InAs (P63mc), on the lattice of InP
functional: DFT-PBE
remark: doubtful: the gap is so narrow that the bands may be crossed or inverted
computed band gap: 0.1 eV
expt.: InAs (wurtzite, P63mc): band gap = 0.48 eV (nanostructure, 10 K, polarized photocurrent spectroscopy)